Simulation summary

LAK predicts that V3MoN4 (P-6m2, hexagonal) has a volume of 9 Å3/atom. SCAN gives wurtzite GaN (P63mc) a volume of 11 Å3/atom. In experiments on it, the volume is 11.52 Å³/atom (diffraction). rev-vdW-DF2 gives MgZnHg2SeTe3 (Pmm2) a volume of 32 Å3/atom. PET-OMat-S (machine-learned potential) gives RhPdZnGa (P4mm, tetragonal) a volume of 14 Å3/atom.